We ran r²SCAN on tetragonal AlHf4N4 [I4/m] (under 4 GPa) and found that its lowest zone-center optical phonon frequency (negative if imaginary) is 114.9 cm-1. When monoclinic In3GaP2Sb2 [C2] (+3% (100) biaxial strain, out-of-plane dimension fixed) is calculated with MN15 (remark: doubtful: the run may have ended in a false, metastable or unconverged electronic or spin state), the calculated band-gap energy is 0.43 eV. When GeSi7 [I-42m] (+3% biaxial strain in the (001) plane) is calculated with revTPSS, the E(ε) − E(0) is 14.62 meV per atom and the average in-plane normal stress (+ tensile, − compressive) is 4.564 GPa. We ran r²SCAN+SOC on monoclinic SrCa3Au4P4 [C2/m] and found that its enthalpy of formation is -1.03 eV per atom. When cubic ScNi4Ga [F-43m] is calculated with SevenNet-0 (machine-learned potential), the atomic volume is 12.9 Å3/atom. We ran HSE on trigonal HfNi2P2 [P-3m1] and found that its enthalpy of formation is -0.93 eV per atom. We ran GGA-PBEsol on orthorhombic Y2SeO5 [Aem2] (remark: doubtful: it includes the strain energy of another functional's geometry) and found that its enthalpy of formation is -2.55 eV per atom. When orthorhombic HfTi2N2 [Immm] (under 7.5 GPa) is calculated with HSE (remark: without LO-TO splitting), the highest optical phonon frequency at Γ is 663 cm-1. When orthorhombic O [Cmcm] is calculated with rev-vdW-DF2, the lowest zone-center optical phonon frequency (negative if imaginary) is 99.25 cm-1. When tetragonal CaS2 [I4/mcm] is calculated with HSE, the calculated direct gap Eg,dir is 3.033 eV. We ran r²SCAN on orthorhombic Ta2Ni [Fmmm] and found that its mean density of states in a window of roughly ±0.2 eV centred on EF is 0.871 states/eV per atom and its mean carrier speed at the Fermi energy is 4.089 10⁵ m/s. When trigonal ZrNbCSi [P-3m1] is calculated with GGA-PBEsol (remark: without LO-TO splitting), the highest optical phonon frequency at Γ is 610 cm-1. We ran MACE-MPA-0 (machine-learned potential) on ZnAc2O4 [I4/mmm] and found that its bulk modulus is 127 GPa. We ran HSE on BaCa2MgSi2O8 [P-3] and found that its enthalpy of formation is -3.10 eV per atom. When hexagonal BaMgOS [P63mc] (at the lattice parameters of BaCdOS) is calculated with r²SCAN, the avg. NN distance rNN is 2.247 angstrom and the d_avg (Mg site to first-shell neighbours) is 1.910 angstrom. When YSc2Ga2N5 [I4/mmm] is calculated with SevenNet-0 (machine-learned potential), the enthalpy of formation is -1.10 eV per atom. We ran GW (G0W0@HSE06) on hexagonal YHBrI [P63mc] (under 1 GPa) and found that its calculated band-gap energy is 5.05 eV. When tetragonal Si7C [I-42m] (under 10 GPa) is calculated with vdW-DF2, the atomic volume is 16.6 Å3/atom. When monoclinic La4S2TeSeH4 [C2/m] is calculated with optPBE-vdW, the electron effective mass m* is 0.45 m_e. When hexagonal Zr6CuSi2 [P-62m] is calculated with GGA-PBEsol (remark: without LO-TO splitting), the highest optical phonon frequency at Γ is 319 cm-1. We ran AM05 on Cd5HgZn2Se8 [P3m1] (remark: doubtful: the gap is so narrow that the bands may be inverted) and found that its electron effective mass m* is 0.04 m_e. We ran HSE on Cs2KCuF6 double perovskite (-2.4% biaxial strain parallel to (111)) and found that its atomic volume is 17.9 Å3/atom. When zinc-blende AlAs [F-43m] is calculated with MACE-MPA-0+D3(BJ) (machine-learned potential), the atomic volume is 22.8 Å3/atom. When it is measured, the volume is 22.67 Å³/atom (diffraction). When HfTiO4 [I41md] (+1.2% uniaxial strain along [001]) is calculated with GGA-PBEsol, the atomic volume is 11.4 Å3/atom. We ran DFT-LDA on orthorhombic KBeN [Cmce] and found that its calculated direct gap Eg,dir is 1.437 eV. We ran HSE on orthorhombic Y2NiAg [Amm2] (at the lattice parameters of Y2PtAg) (remark: without LO-TO splitting) and found that its highest optical phonon frequency at Γ is 175 cm-1. When monoclinic Mg2AgZn2Hg [C2/m] is calculated with BEEF-vdW (remark: doubtful: the cell and its end members may not have kept one structure), the mixing energy relative to Mg2AgZn3 and Mg2AgHg3 in the R-3m structure is 7.251 meV per atom. We ran DFT-LDA on cubic Ca6HfO8 [Fm-3m] and found that its enthalpy of formation is -3.62 eV per atom. We ran rev-vdW-DF2 on tetragonal CuAl3Sb2Te2 [P-4m2] and found that its reciprocal of the direction-averaged inverse hole effective mass is 0.221 m_e. We ran SOGGA11 on orthorhombic HfZr3N4 [Pmmm] (remark: without LO-TO splitting) and found that its highest optical phonon frequency at Γ is 535 cm-1. When TiSn3O8 [C222] is calculated with PET-OMat-S+D3(BJ) (machine-learned potential), the mixing energy relative to TiO2 and SnO2 in the I41/amd structure is 22.40 meV per atom. We ran DFT-LDA on tetragonal LaMg2Cu2 [I4/mmm] and found that its mean density of states in a window of roughly ±0.2 eV centred on EF is 0.624 states/eV per atom.